{"compound": "gamma′-Fe3PdN", "method": "SCAN", "N(E) within ~0.2 eV of EF [states/eV per atom]": 0.642, "degree of spin polarisation around EF [%]": -79.49, "largest on-site spin moment [μB]": 2.872}
{"compound": "N", "space_group": "C2/c", "method": "r2SCAN+D3(BJ)", "remark": "without LO-TO splitting", "highest optical phonon frequency at Γ [cm^-1]": 2497, "experiment": "N2 (Pa-3): highest zone-centre phonon 2328 cm⁻¹ (Raman)"}
{"compound": "ZrCuAl5", "space_group": "P4/mmm, no. 123", "method": "HSE06 hybrid DFT", "minimum optical phonon frequency ω_min at the Γ point (imaginary modes negative) [cm^-1]": 138.2}
{"compound": "Zn2SnGeBi4", "space_group": "I-4, no. 82", "method": "SevenNet-l3i5 (machine-learned potential)", "formation energy [eV atom⁻¹]": 0.10}
{"compound": "B2NAs", "space_group": "P-4m2, no. 115", "system": "-0.8% uniaxial strain along [001]", "method": "DFT (PBEsol)", "E_strained − E_unstrained [meV atom⁻¹]": 0.793, "σ (uniaxial, tension positive) [GPa]": -3.209}
{"compound": "Sr5Te2S2Se", "space_group": "C2/m, no. 12", "method": "DFT (PBEsol)", "bulk modulus B0 [GPa]": 43}
{"compound": "Ti3Zn", "space_group": "P63/mmc, no. 194", "method": "DFT (PBEsol)", "minimum optical phonon frequency ω_min at the Γ point (imaginary modes negative) [cm^-1]": 115.8}
{"compound": "ordered Mg0.5Zn0.5O", "space_group": "Pmmn, no. 59", "system": "+1.5% biaxial strain in the (100) plane", "method": "PET-OMat-S (machine-learned potential)", "average volume per atom [Å³ per atom]": 10.1}
{"compound": "Zr2Si", "space_group": "I4/mcm", "system": "+1.6% biaxial strain in the (001) plane, other dimensions held", "method": "HSE06 hybrid DFT", "remark": "without LO-TO splitting", "highest optical phonon frequency at Γ [cm^-1]": 323}
{"compound": "Na3LiSr2O4", "space_group": "Cm, no. 8", "system": "+2% biaxial strain in the (100) plane", "method": "RS-DDH", "calculated energy band gap [eV]": 5.62}
{"compound": "Ga2STe2", "space_group": "Imm2", "method": "DFT (PBEsol)", "remark": "without LO-TO splitting", "highest optical phonon frequency at Γ [cm^-1]": 369}
{"compound": "Ni2Al3", "space_group": "P63/mmc, no. 194", "system": "on the lattice of Ni2Si3", "method": "HSEsol", "calculated energy band gap [eV]": 0.00}
{"compound": "Mg2LaZn2", "space_group": "I4/mmm", "system": "-3% biaxial strain in the (110) plane, other dimensions held", "method": "r2SCAN meta-GGA", "N(E) within ~0.2 eV of EF [states/eV per atom]": 0.797, "E_strained − E_unstrained [meV atom⁻¹]": 17.40, "mean biaxial stress (tension positive) [GPa]": -4.305}
{"compound": "HgGaS2", "space_group": "I4/mcm", "method": "HSE06 hybrid DFT", "average volume per atom [Å³ per atom]": 22.9}
{"compound": "Ca2HgZnTe4", "space_group": "R3m", "method": "HSE06 hybrid DFT", "me* [m0]": 0.13}
{"compound": "L12-ordered CoPt3", "method": "HSE06 hybrid DFT", "minimum optical phonon frequency ω_min at the Γ point (imaginary modes negative) [cm^-1]": 113.4}
{"compound": "Mo4Si2CN", "space_group": "P-3m1, no. 164", "method": "HSE06 hybrid DFT", "average volume per atom [Å³ per atom]": 12.4}
{"compound": "CdIn2SnAs4", "space_group": "I-42m, no. 121", "method": "r2SCAN meta-GGA", "average volume per atom [Å³ per atom]": 28.4}
{"compound": "MgRuGa", "space_group": "Cmcm, no. 63", "method": "HSE06 hybrid DFT", "formation energy [eV atom⁻¹]": -0.36}
{"compound": "Pb2CdI6", "space_group": "P-31m, no. 162", "system": "-1.5% biaxial strain in the (0001) plane", "method": "rVV10", "average volume per atom [Å³ per atom]": 40.4}
{"compound": "LuPt2Al3", "space_group": "P6/mmm, no. 191", "method": "r2SCAN+SOC", "N(E) within ~0.2 eV of EF [states/eV per atom]": 0.385}
{"compound": "BiSBr", "space_group": "P21/m, no. 11", "method": "PET-MAD-S 1.6+D3(BJ) (machine-learned potential)", "minimum optical phonon frequency ω_min at the Γ point (imaginary modes negative) [cm^-1]": 27.75}
{"compound": "Li2MgZnAs2", "space_group": "P-4m2, no. 115", "method": "LDA+SOC", "directionally averaged hole effective mass (harmonic mean) [m0]": 0.197}
{"compound": "3R-AgGaO2", "system": "+4.5% shear strain between [11-20] and [0001]", "method": "DFT (PBEsol)", "E_strained − E_unstrained [meV atom⁻¹]": 1.246, "τ [GPa]": 0.750}